According to DFT-PBEsol, alpha-quartz GeO$_{2}$ (P3$_{2}$21) has an electron effective mass m* of 0.40 mₑ.
According to DFT-PBEsol, SnSi5 (P3m1) has a V/N of 22.2 Å³/atom.
At the PBE0@PBE level, GaPO4 (I-4) shows a computed band gap E$_{g}$ of 7.54 eV. As measured, GaPO4 (P3121) has a band gap of 7.1 eV.
At the revTPSS level, a (010)-oriented surface of orthorhombic Mg$_{2}$SnO$_{4}$ (Pbam) (14.7 Å slab) shows an EA of 3.54 eV.
At the DFT-PBE level, a (100)-oriented surface of orthorhombic Ga$_{3}$PAs$_{2}$ (Imm2) (4.0 Å slab) shows an ionization potential of 5.34 eV.
According to r²SCAN+rVV10, trigonal Sn$_{3}$S$_{2}$Se$_{4}$ (P3m1) has a computed maximum gap around the Fermi energy of 0.871 eV and a computed HOMO-LUMO gap of 0.871 eV.
At the DFT-PBE level, rocksalt FeO shows a V/N of 10.0 Å³/atom. As measured, FeO (Fm-3m) has a volume of 10.12 Å³/atom (298 K, diffraction).
At the DFT (r2SCAN) level, monoclinic In$_{3}$NP$_{2}$ (Pm) shows an average In nearest-neighbor distance of 2.258 Å.
At the r²SCAN+D4 level, a neutral O vacancy in alpha-LiAlO$_{2}$ (biaxial ε$_{∥}$ = -0.75% in (0001) ({111} in cubic indices), 28 atoms/cell, μ$_{i}$ from the pure elements) (remark: doubtful: it includes the strain energy of another functional's geometry) shows a defect formation energy of 7.58 eV.
At the PBE+D3(BJ) level, a 2D slab of monoclinic NbWS$_{4}$ (Cm) (3-layer) shows a WF of 5.91 eV.
According to MACE-MPA-0 (machine-learned potential), orthorhombic Ti$_{2}$CoNiSi$_{2}$ (Pmn2$_{1}$) has a lowest zone-center optical phonon frequency (negative if imaginary) of 118.8 1/cm.
At the DFT-PBE level, a (11$\bar{2}$0)-oriented surface of trigonal Mo$_{2}$C (P$\bar{3}$m1) (4.6 Å slab) shows an average DOS within approximately ±0.2 eV of the Fermi level of 0.958 states/eV per atom.